DFT results

Q: What does DFT-r2SCAN give for Hf₃Co₈In (P3m1, No. 156)?
A: The largest atomic moment is 1.72 μB, the magnetisation is 0.75 T, the size of the spin polarisation at Fermi level is 59 % and the lead of parallel spins over the best other order is 7 meV per magnetic atom.

Task: estimate the r2SCAN+rVV10 result for In₂Ir₂O₇ (Fd3̄m, No. 227).
Answer: largest atomic moment 0.47 μB, magnetisation 0.19 T, size of the spin polarisation at Fermi level 100 % and lead of parallel spins over the best other order 22 meV per magnetic atom

Task: estimate the r2SCAN+rVV10 result for TiW₁₇Se₃₆ (P6̄m2, No. 187) (remark: the magnetic order is undecided).
Answer: largest atomic moment 0.17 μB, magnetisation 0.01 T and size of the spin polarisation at Fermi level 5 %

Q: What does r2SCANh give for Mo₂O₃ (R3̄c, No. 167)?
A: The largest atomic moment is 0.95 μB and the magnetisation is 0.00 T.

Q: What does DFT-r2SCAN give for Y₂Cu₂Cd (P4/mbm, No. 127) (remark: the magnetic order is undecided)?
A: The largest atomic moment is 0.04 μB, the magnetisation is 0.03 T and the size of the spin polarisation at Fermi level is 5 %.

Task: estimate the DFT-r2SCAN result for Mn₅Si₃O₁₂ (C2/c, No. 15) (remark: the magnetic order is undecided).
Answer: largest atomic moment 4.34 μB and magnetisation 1.30 T

Q: What does r2SCAN+rVV10 give for Co₂B (I4/mcm, No. 140)?
A: The largest atomic moment is 1.42 μB, the magnetisation is 1.21 T, the size of the spin polarisation at Fermi level is 47 % and the lead of parallel spins over the best other order is 46 meV per magnetic atom.
Measurements on Co2B (I4/mcm) find an ordered moment of 0.764 μB (for Co, saturation magnetization) and a saturation moment per atom of 0.507 μB (Al2Cu type, bulk magnetic measurements).

Task: estimate the DFT-r2SCAN result for Sc7NbMo12O48 (P1) (remark: the magnetic order is undecided).
Answer: largest atomic moment 0.54 μB and magnetisation 0.02 T